DFT results

La2Au6Ga (P-3m1) was studied in r2SCAN, where its V/N equals 21.7 A^3/atom.
Within r²SCAN+rVV10, C14H8N6O4Pb (P21212) is found to have a calculated minimum direct band gap of 2.19 eV and a calculated band-gap energy (incl. SOC) of 2.10 eV.
RuIr₃ (I4/mmm) was studied in r2SCAN, where its density of states at the Fermi level with spin-orbit coupling equals 0.83 per eV per atom and its cohesive energy including spin-orbit coupling equals 6.36 eV atom⁻¹.
C₁₀H₁₂AgF₄N₂NbO₃ (Cmme) was studied in r²SCAN+rVV10, where its electric field gradient (EFG) Vzz at nitrogen nuclei equals -6.31 ×10²¹ V/m², its ηQ(N) equals 0.21, its N quadrupolar coupling constant CQ (absolute value) equals 3.12 MHz and its highest nuclear quadrupole resonance frequency of nitrogen equals 2.50 MHz.
When Bi2Te3 (R-3m) is measured, the electron mass is 0.06 m_e (in the basal plane, cyclotron mass, B parallel to c). When Bi2Te3 (tetradymite, R-3m) is measured, the electron mass is 0.58 m_e (density-of-states). Within r²SCAN+rVV10, Bi₂Te₃ (Pnma) is found to have an effective electron mass in the c direction of 0.27 m0, a conduction-band effective mass along a of 0.27 m0 and a me* along b of 0.31 m0.
Within r2SCAN, Bi3Ru3O11 (Pn-3) is found to have an average Bader charge of Bi of 2.04 e, an average Bader charge of Ru of 1.86 e and an average Bader charge of O of -1.06 e.
Rb3CuSe2 (R-3c) was studied in HSE06, where its calculated minimum direct band gap equals 2.85 eV and its calculated band-gap energy (incl. SOC) equals 2.77 eV.
Within r2SCAN, CsAgPb₂F₈ (P2/m) is found to have an Ag spin moment magnitude (with SOC) of 0.42 μ_B.
CuPtRhS₄ (Imma) was studied in r²SCAN shifted to the HSE06 gap, where its a-axis refractive index at 589 nm equals 4.52, its b-axis refractive index at 589 nm equals 4.50 and its index of refraction along c at a wavelength of 589 nm equals 4.37.
Within r²SCAN+rVV10, Y₈RhGe₃Te₄ (R-3m) is found to have a reflectivity at 450 nm of 38 %, a reflectivity at 550 nm of 36 %, a reflectivity at 633 nm of 40 % and a reflectivity at 650 nm of 40 %.
Experiment gives SiO2 (P3121) a band gap of 8.6 eV (XPS valence edge plus core-level electron energy loss onset). SiO2 (P6322) was studied in GW (G₀W₀@r²SCAN), where its calculated band gap Eg equals 9.44 eV.
Within r²SCAN+rVV10, SrCaAg₂Bi₂ (P3m1) is found to have a mean Sr Bader volume of 20.3 Å³, a mean Ca Bader volume of 15.0 Å³, a mean Ag Bader volume of 25.9 Å³ and a mean Bi Bader volume of 38.9 Å³.
SrMgPd2Al (I-4m2) was studied in r2SCAN, where its n(Pd 4d) per atom summed over filled states equals 9.6, its Pd 4d-band center vs. EF (occupied states) equals -3.31 eV, its n(Al 3p) per atom summed over filled states equals 2.5 and its Al 3p-band center vs. EF (occupied states) equals -2.80 eV.
Ca₆Ge₅N₂ (Pmmn) was studied in r2SCAN, where its V/N equals 21.6 A^3/atom.
Within r2SCAN, Ca₂Mg₁₂Al₇ (P-3) is found to have a n(Al 3p) per atom summed over filled states of 3.4 and an Al 3p-band center vs. EF (occupied states) of -2.31 eV.
Within r2SCAN, WMnRh₆ (P4/mmm) is found to have a mean W Bader volume of 12.8 Å³, a mean Mn Bader volume of 10.1 Å³ and a mean Rh Bader volume of 14.8 Å³.